Simulation summary

InS, ultrathin sheet, uniaxial strain of -0.8% in the sheet plane, transverse to the shortest primitive vector
functional: r2SCAN+D4
electron affinity: 4.46 eV

rhombohedral GePb<sub>3</sub>C<sub>4</sub> (space group R3m)
functional: SCAN
remark: doubtful: it includes the strain energy of another functional's geometry
E<sub>form</sub>: 1.32 eV atom⁻¹

trigonal Ga<sub>3</sub>Al<sub>3</sub>N<sub>4</sub>Sb<sub>2</sub> (space group P3m1)
functional: LDA
remark: doubtful: the average over energy may be far from the value at the Fermi level itself, and can even change the other way
mean density of states in a window of roughly ±0.4 eV centred on E<sub>F</sub>: 0.207 states/eV per atom

Sn3Si7 (space group Imm2)
functional: SevenNet-0 (machine-learned potential)
E<sub>form</sub>: 0.12 eV atom⁻¹

Fe3GeS4O (space group P-6m2), +2.4% biaxial strain in the (0001) plane
functional: HSE06
net magnetic moment μ: 1.33 Bohr magnetons per atom

1T-HfS<sub>2</sub> (space group P-3m1)
functional: PBEsol0
computed band gap: 2.31 eV
expt.: band gap = 1.99 eV (1T, CdI2-type, 300 K, optical absorption)

CdZnSSe (space group Pmm2), at 1.5 GPa
functional: GW (G0W0 from PBE)
computed band gap: 1.89 eV
expt.: Cd0.5Zn0.5S0.5Se0.5 (wurtzite, P63mc): band gap = 2.45 eV (film, 300 K, optical transmission)

orthorhombic ScTaO<sub>4</sub> (space group Cmc2<sub>1</sub>), +1.6% (100) biaxial strain, out-of-plane dimension fixed
functional: SevenNet-l3i5 (machine-learned potential)
total energy per atom referenced to zero strain: 5.344 meV atom⁻¹
average in-plane normal stress (+ tensile, − compressive): 3.872 GPa

Al (space group Fm-3m), at 4 GPa
functional: PBEsol
mean density of states in a window of roughly ±0.2 eV centred on E<sub>F</sub>: 0.377 states/eV per atom
avg. Fermi velocity v<sub>F</sub>: 14.82 10⁵ m/s

tetragonal BaPd<sub>2</sub>P<sub>2</sub> (space group P4/mmm)
functional: r2SCAN
E<sub>form</sub>: -0.90 eV atom⁻¹

Pt3PdGe2Si2 (space group Pm), +3% biaxial strain in the (001) plane, other dimensions held
functional: PBEsol
mean density of states in a window of roughly ±0.2 eV centred on E<sub>F</sub>: 0.258 states/eV per atom
total energy per atom referenced to zero strain: 28.11 meV atom⁻¹
average in-plane normal stress (+ tensile, − compressive): 9.559 GPa

trigonal HfMoN<sub>2</sub> (space group P-3m1), (0001) in-plane biaxial strain of +2%
functional: LDA
unit-cell edge length a: 2.966 Å
lattice parameter c: 5.668 Å
mass density: 11.63 g cm⁻³
mean nearest-neighbor separation: 2.213 Å
d<sub>min</sub>(Hf–first shell): 2.243 Å
maximum first-shell Hf–neighbour separation r<sub>max</sub>: 2.243 Å

trigonal InBP<sub>2</sub> (space group P3m1)
functional: revPBE
mean density of states in a window of roughly ±0.2 eV centred on E<sub>F</sub>: 0.085 states/eV per atom

trigonal TiSiC<sub>2</sub> (space group P3m1), (0001) in-plane biaxial strain of +1.6%
functional: PBEsol
computed smallest valence-to-conduction band gap at the same k-point: 0.790 eV

hexagonal TaVN<sub>2</sub> (space group P-6m2), (0001) in-plane biaxial strain of +2%
functional: PBEsol
lowest q = 0 optical phonon frequency ν<sub>opt</sub> (minus sign if imaginary): 217.4 1/cm

cubic In (space group Im-3m)
functional: LDA
mean density of states in a window of roughly ±0.2 eV centred on E<sub>F</sub>: 0.439 states/eV per atom
avg. Fermi velocity v<sub>F</sub>: 15.74 10⁵ m/s

rutile IrO<sub>2</sub>, (110) in-plane biaxial strain of -2%
functional: r2SCAN
mean density of states in a window of roughly ±0.2 eV centred on E<sub>F</sub>: 0.470 states/eV per atom
total energy per atom referenced to zero strain: 21.25 meV atom⁻¹
average in-plane normal stress (+ tensile, − compressive): -16.04 GPa

trigonal Pd<sub>5</sub>NiTe<sub>6</sub> (space group P-3m1), -1.5% strain applied along the [0001] axis
functional: PBE
mean density of states in a window of roughly ±0.4 eV centred on E<sub>F</sub>: 0.583 states/eV per atom
total energy per atom referenced to zero strain: 1.528 meV atom⁻¹
uniaxial tensile stress (negative in compression): -1.544 GPa

B20 CoSi (space group P213)
functional: SevenNet-0 (machine-learned potential)
volume: 10.9 Å³/atom

C14 ZrFe2 (space group P63/mmc), at 4.5 GPa
functional: LDA (VWN)
net magnetic moment μ: 0.87 Bohr magnetons per atom
expt.: ZrFe2 (Fd-3m) at ambient pressure: net moment = 1.05 μB/atom (at 4.2 K)

monoclinic CrMoO<sub>6</sub> (space group P2<sub>1</sub>/m)
functional: HSEsol
computed smallest valence-to-conduction band gap at the same k-point: 3.018 eV

tetragonal Sc<sub>2</sub>AlN<sub>3</sub> (space group P4/mmm)
functional: r2SCAN
computed smallest valence-to-conduction band gap at the same k-point: 0.504 eV

PtNi3 (space group Cmmm)
functional: PET-OMat-S (machine-learned potential)
volume: 12.2 Å³/atom

tetragonal Ge<sub>3</sub>HfSn<sub>2</sub>O<sub>9</sub> (space group P4mm), at the lattice parameters of Ge<sub>3</sub>HfTi<sub>2</sub>O<sub>9</sub>
functional: HSE06
computed smallest valence-to-conduction band gap at the same k-point: 3.906 eV